{"compound": "HfZrTi2Ni4Si4", "space_group": "Cm", "system": "ε_[100] = +2.4%, uniaxial", "method": "r2SCAN", "lattice parameter a [angstrom]": 7.215, "unit-cell parameter b [angstrom]": 7.044, "unit-cell parameter c [angstrom]": 7.093, "crystal density [g cm⁻³]": 6.782, "⟨dNN⟩ [angstrom]": 2.420, "shortest Zr–neighbor distance in the first coordination shell [angstrom]": 2.638}
{"compound": "Mn2IrCo3Ga2", "space_group": "P-4m2", "method": "r2SCAN", "lattice parameter a [angstrom]": 4.103, "unit-cell parameter c [angstrom]": 5.798, "crystal density [g cm⁻³]": 10.52, "⟨dNN⟩ [angstrom]": 2.492}
{"compound": "C13H10N4Te5", "space_group": "C2", "system": "biaxially strained by +1.5% in the (010) plane", "method": "HSE06+D3", "lattice parameter a [angstrom]": 19.75, "unit-cell parameter b [angstrom]": 6.699, "unit-cell parameter c [angstrom]": 8.037, "crystal density [g cm⁻³]": 2.881, "⟨dNN⟩ [angstrom]": 1.295, "shortest C–neighbor distance in the first coordination shell [angstrom]": 1.082}
{"compound": "Ga2Al4As5P", "space_group": "P3m1", "method": "r2SCAN", "lattice parameter a [angstrom]": 3.977, "unit-cell parameter c [angstrom]": 19.65, "crystal density [g cm⁻³]": 4.029, "⟨dNN⟩ [angstrom]": 2.431}
{"compound": "hexagonal delafossite ScCuO2", "system": "ε_[0001] = +1.5%, uniaxial", "method": "HSE06", "lattice parameter a [angstrom]": 3.215, "unit-cell parameter c [angstrom]": 11.57, "crystal density [g cm⁻³]": 4.505, "⟨dNN⟩ [angstrom]": 1.924, "shortest Cu–neighbor distance in the first coordination shell [angstrom]": 1.856, "d_max from Cu to its first coordination shell [angstrom]": 1.856, "experimental value": "unstrained ScCuO2 (P63/mmc): a = 3.216, c = 11.408 Å (50 K, diffraction)"}
{"compound": "TiMo3S2Se6", "space_group": "P3m1", "method": "r2SCAN+D3(BJ)", "lattice parameter a [angstrom]": 3.306, "unit-cell parameter c [angstrom]": 25.48, "crystal density [g cm⁻³]": 6.014, "⟨dNN⟩ [angstrom]": 2.492}
{"compound": "SrAl2HfO6", "space_group": "P-6m2", "method": "PBEsol", "lattice parameter a [angstrom]": 3.456, "unit-cell parameter c [angstrom]": 12.60, "crystal density [g cm⁻³]": 5.301, "⟨dNN⟩ [angstrom]": 2.036}
{"compound": "TaW3Se8", "space_group": "Pmm2", "system": "biaxially strained by +1.6% in the (010) plane", "method": "r2SCAN+D3(BJ)", "lattice parameter a [angstrom]": 3.393, "unit-cell parameter b [angstrom]": 12.88, "unit-cell parameter c [angstrom]": 5.879, "crystal density [g cm⁻³]": 8.819, "⟨dNN⟩ [angstrom]": 2.550, "shortest W–neighbor distance in the first coordination shell [angstrom]": 2.543}
{"compound": "In2Al3As3Sb2", "space_group": "Imm2", "system": "biaxially strained by +0.5% in the (001) plane", "method": "HSE06", "lattice parameter a [angstrom]": 4.282, "unit-cell parameter b [angstrom]": 4.283, "unit-cell parameter c [angstrom]": 30.05, "crystal density [g cm⁻³]": 4.693, "⟨dNN⟩ [angstrom]": 2.580, "shortest In–neighbor distance in the first coordination shell [angstrom]": 2.646}
{"compound": "In5Ga2PSb6", "space_group": "R3m", "system": "biaxially strained by -1% in the (0001) plane", "method": "r2SCAN", "lattice parameter a [angstrom]": 4.444, "unit-cell parameter c [angstrom]": 77.46, "crystal density [g cm⁻³]": 5.548, "⟨dNN⟩ [angstrom]": 2.689, "shortest In–neighbor distance in the first coordination shell [angstrom]": 2.665, "d_max from In to its first coordination shell [angstrom]": 2.845}
{"compound": "Mg2Hg3SSe4", "space_group": "R3m", "method": "r2SCAN", "lattice parameter a [angstrom]": 4.273, "unit-cell parameter c [angstrom]": 52.14, "crystal density [g cm⁻³]": 6.032, "⟨dNN⟩ [angstrom]": 2.593}
{"compound": "manganese tetraboride (MnB4)", "space_group": "Pnnm", "system": "ε_[100] = +1.5%, uniaxial", "method": "r2SCAN", "lattice parameter a [angstrom]": 4.664, "unit-cell parameter b [angstrom]": 5.327, "unit-cell parameter c [angstrom]": 2.928, "crystal density [g cm⁻³]": 4.482, "⟨dNN⟩ [angstrom]": 1.770, "shortest B–neighbor distance in the first coordination shell [angstrom]": 1.710, "experimental value": "unstrained MnB4 (monoclinic): density = 4.45 g/cm³ (theoretical density from lattice)"}
{"compound": "Eu2CN2O2", "space_group": "P-3m1", "method": "PBEsol", "lattice parameter a [angstrom]": 3.781, "unit-cell parameter c [angstrom]": 8.216, "crystal density [g cm⁻³]": 6.137, "⟨dNN⟩ [angstrom]": 1.829, "experimental value": "a = 3.805, c = 8.252 Å (powder X-ray diffraction)"}
{"compound": "Li2SnI4", "space_group": "P-1", "system": "C2/m ordered phase", "method": "PBEsol", "lattice parameter a [angstrom]": 4.384, "unit-cell parameter b [angstrom]": 7.321, "unit-cell parameter c [angstrom]": 8.142, "crystal density [g cm⁻³]": 4.651, "⟨dNN⟩ [angstrom]": 2.917}
{"compound": "TaSn3S8", "space_group": "P-3m1", "system": "biaxially strained by -1% in the (0001) plane", "method": "r2SCAN+D3(BJ)", "lattice parameter a [angstrom]": 3.551, "unit-cell parameter c [angstrom]": 23.88, "crystal density [g cm⁻³]": 5.053, "⟨dNN⟩ [angstrom]": 2.531, "shortest Ta–neighbor distance in the first coordination shell [angstrom]": 2.503, "d_max from Ta to its first coordination shell [angstrom]": 2.503}
{"compound": "Ta3Mo2Rh", "space_group": "P4/mmm", "method": "r2SCAN", "lattice parameter a [angstrom]": 3.218, "unit-cell parameter c [angstrom]": 9.548, "crystal density [g cm⁻³]": 14.06, "⟨dNN⟩ [angstrom]": 2.757}
{"compound": "MgZnHfO4", "space_group": "Cm", "method": "r2SCAN", "lattice parameter a [angstrom]": 11.18, "unit-cell parameter b [angstrom]": 3.262, "unit-cell parameter c [angstrom]": 5.115, "crystal density [g cm⁻³]": 6.164, "⟨dNN⟩ [angstrom]": 1.953, "lattice angle β of the conventional cell [degrees]": 106.5}
{"compound": "SrPdIn3Ga", "space_group": "Cm", "system": "ε_[010] = -1.5%, uniaxial", "method": "r2SCAN", "lattice parameter a [angstrom]": 16.96, "unit-cell parameter b [angstrom]": 4.476, "unit-cell parameter c [angstrom]": 7.372, "crystal density [g cm⁻³]": 7.218, "⟨dNN⟩ [angstrom]": 2.820, "shortest Pd–neighbor distance in the first coordination shell [angstrom]": 2.536}
{"compound": "MnW5", "space_group": "Cmmm", "system": "FM", "method": "PBEsol", "lattice parameter a [angstrom]": 4.389, "unit-cell parameter b [angstrom]": 13.08, "unit-cell parameter c [angstrom]": 3.128, "crystal density [g cm⁻³]": 18.01, "⟨dNN⟩ [angstrom]": 2.655}
{"compound": "RaMnSO6", "space_group": "P312", "system": "external pressure of 6 GPa", "method": "HSE06", "lattice parameter a [angstrom]": 4.727, "unit-cell parameter c [angstrom]": 5.794, "crystal density [g cm⁻³]": 6.058, "⟨dNN⟩ [angstrom]": 1.784, "average distance from the S site to its 6 nearest neighbors [angstrom]": 1.647}
{"compound": "Ti5Co4Al", "space_group": "P4/mmm", "system": "biaxially strained by -2% in the (110) plane", "method": "PBEsol", "lattice parameter a [angstrom]": 2.876, "unit-cell parameter c [angstrom]": 15.80, "crystal density [g cm⁻³]": 6.382, "⟨dNN⟩ [angstrom]": 2.509, "shortest Al–neighbor distance in the first coordination shell [angstrom]": 2.772, "d_max from Al to its first coordination shell [angstrom]": 2.876}
{"compound": "UCo6Ge6", "space_group": "P6/mmm", "system": "ε_[11-20] = +2.4%, uniaxial", "method": "PBEsol", "lattice parameter a [angstrom]": 5.029, "unit-cell parameter c [angstrom]": 7.775, "crystal density [g cm⁻³]": 9.868, "⟨dNN⟩ [angstrom]": 2.437, "shortest Co–neighbor distance in the first coordination shell [angstrom]": 2.412, "d_max from Co to its first coordination shell [angstrom]": 2.677}
{"compound": "CoNb6", "space_group": "I4/mmm", "system": "ε_[001] = +1.5%, uniaxial", "method": "r2SCAN", "lattice parameter a [angstrom]": 3.234, "unit-cell parameter c [angstrom]": 22.65, "crystal density [g cm⁻³]": 8.642, "⟨dNN⟩ [angstrom]": 2.775, "shortest Co–neighbor distance in the first coordination shell [angstrom]": 2.717, "d_max from Co to its first coordination shell [angstrom]": 2.717}
{"compound": "beta′-molybdenum(VI) oxide", "system": "external pressure of 1.5 GPa", "method": "r2SCAN", "lattice parameter a [angstrom]": 7.350, "unit-cell parameter b [angstrom]": 7.356, "unit-cell parameter c [angstrom]": 10.39, "crystal density [g cm⁻³]": 4.666, "⟨dNN⟩ [angstrom]": 1.755, "shortest Mo–neighbor distance in the first coordination shell [angstrom]": 1.737, "experimental value": "MoO3 (P21/c): a = 7.425 Å (neutron powder diffraction, on the paper's own axes); MoO3 (rhombic, Pnma) at ambient pressure: density = 4.7 g/cm³"}